Calculated properties

formula, space group, case, functional, remark, result, experimental value
Cd4MgSeTe4, P1, -, PET-OMat-S+D3(BJ) (machine-learned potential), -, average volume per atom 33 A^3/atom, -
Ti2TaW2N5, P3m1, "neutral Ta_W defect (site 2 of 2), vs. pure elements, 40 atoms/cell", AM05, doubtful: it includes the strain energy of another functional's geometry, formation enthalpy -2.1 eV, -
Co2Pt2NiAl, -, "(010) thin film, film thickness ~7 Å, plane indexed on the ordered lattice, Ru replacing the outermost Al atoms", HISS, -, theoretical electronic band gap 0.0 eV, -
zircon-type ScVO4, I41/amd, -, mBJ, -, theoretical widest DOS gap near the Fermi level EF 3.443 eV; theoretical E_gap (HOMO-LUMO) 3.443 eV, "optical gap = 3.49 eV (77 K, lowest band of the luminescence excitation spectrum)"
Nb7Fe6 μ phase, -, "(10-11) facet, 4.2 Å thick", PBEsol, -, surface formation energy 3.1 J/m2, -
Fr2AsOF5, I4mm, -, r²SCAN, -, average volume per atom 22 A^3/atom, -
MgZn2S2Te, Imm2, -, PBEsol+D3(BJ), -, theoretical direct band gap 1.165 eV, -
Li2InSbSe4, I-4m2, "(100) facet, 13.9 Å thick", r²SCAN, -, density of states N(E) averaged over approximately EF ± 0.2 eV 0.032 states/eV per atom, -
CaRuCoSi2, I-4m2, "Pt_Co defect, on 1 of 5 sublattice sites", HISS, -, density of states N(E) averaged over approximately EF ± 0.4 eV 0.317 states/eV per atom, -
Ga4SiGeSe2, I-4, -, HSE06, -, average volume per atom 24 A^3/atom, -
AgCuTeO, P4/nmm, "(100) surface, 11.3 Å film", OFR2, -, density of states N(E) averaged over approximately EF ± 0.2 eV 0.445 states/eV per atom, -
La3NPBi, P21/m, -, PET-OMat-S (machine-learned potential), -, Hill shear modulus 24.12 GPa; Hill-averaged Young's modulus 60.87 GPa; Hill-averaged Poisson ratio 0.262; longitudinal wave speed cL in a polycrystal 3.553 km s⁻¹; transverse wave speed cT in a polycrystalline solid 2.019 km s⁻¹; θD^el 211.9 K, -